With LDA, we obtain for L12 Ag3In a volume of 17.3 Å³/atom. Experimentally, it has a volume of 17.79 Å³/atom (diffraction).

With SCAN+rVV10, we obtain for tetragonal intermetallic CaMn2Sn2 (space group I4/mmm) (constrained to the BaMn2Sn2 lattice) a density of states within about 0.2 eV of the Fermi level of 0.255 states/eV per atom and a largest spin moment on one atom of 4.087 μB.

Calculations on orthorhombic thallium lithium copper bromide TlLiCu2Br4 (space group I222) with r2SCAN yield a calculated smallest direct gap of 2.780 eV.

With r2SCAN+SOC, we obtain for cubic intermetallic Hf2LiGa (space group Fm-3m) a density of states within about 0.2 eV of the Fermi level of 0.498 states/eV per atom and a mean Fermi velocity of 3.418 10⁵ m/s.

With HISS, we obtain for rhombohedral As2BeCsK2Rb (space group R3m) a hole mass (harmonic mean over directions) of 1.496 m_e, a shear modulus (Hill average) of 4.74 GPa, a Young's modulus (Hill average) of 12.91 GPa, a highest zone-centre vibration of the computed cell of 800.9 cm⁻¹, an energy of mixing from Cs2K2BeAs2 and Rb2K2BeAs2 in the R-3m structure of 3.519 meV/atom and a Poisson's ratio (Hill average) of 0.362.

With SevenNet-l3i5 (machine-learned potential), we obtain for tetragonal intermetallic V2Pt3Zn (space group P4/mmm) (-1.5% uniaxial strain parallel to [001]) a volume of 14.3 Å³/atom.

Calculations on orthorhombic ordered Mg0.75Zn0.25O (space group Pmm2) with r2SCAN yield an energy of formation of -2.63 eV/atom.

Calculations on tetragonal ordered Sr0.5Ca0.5Si2 (space group I-4m2) with SOGGA yield a calculated band gap of 0.00 eV.

Calculations on tetragonal intermetallic ZrPdIn5 (space group P4/mmm) with LDA yield a volume of 21.0 Å³/atom.

With r2SCAN, we obtain for Cu3TaSe2Te2 (space group Cmm2) a shear modulus (Hill average) of 23.10 GPa, a Young's modulus (Hill average) of 56.95 GPa, a Poisson's ratio (Hill average) of 0.232, a longitudinal speed of sound in a polycrystal of 3.168 km/s and a transverse speed of sound in a polycrystal of 1.871 km/s.

Calculations on tetragonal intermetallic Au2AgGa (space group I4/mmm) (constrained to the Pt2AgGa lattice) with HSE03+SOC (remark: doubtful) yield a mean Fermi velocity of 14.12 10⁵ m/s.

Calculations on ZnCd3Se2Te2 (space group Cmm2) with mTASK yield a hole mass (harmonic mean over directions) of 0.325 m_e.

Calculations on rhombohedral intermetallic Ba2CuZn (space group R3m) with PBEsol yield a lowest optical phonon at the zone centre (negative if imaginary) of 45.00 cm⁻¹.

With PBEsol, we obtain for Ag3TlBi2O6 (space group C2/m) a hole mass (harmonic mean over directions) of 1.563 m_e and a highest zone-centre vibration of the computed cell of 541.7 cm⁻¹.

With r2SCAN, we obtain for tetragonal intermetallic Zr2PdCu3In2 (space group P-4m2) a lattice constant a of 4.555 Å, a lattice constant c of 6.439 Å, a density of 8.813 g/cm³ and a mean distance to the nearest neighbour of 2.781 Å.

Calculations on tetragonal intermetallic WRu3Al2 (space group P4/mmm) with HSE06 yield an elastic constant C33 of 437.2 GPa, an elastic constant C44 of 132.1 GPa, a Poisson's ratio (Hill average) of 0.278, a longitudinal speed of sound in a polycrystal of 6.212 km/s, a transverse speed of sound in a polycrystal of 3.447 km/s and an elastic Debye temperature of 477.8 K.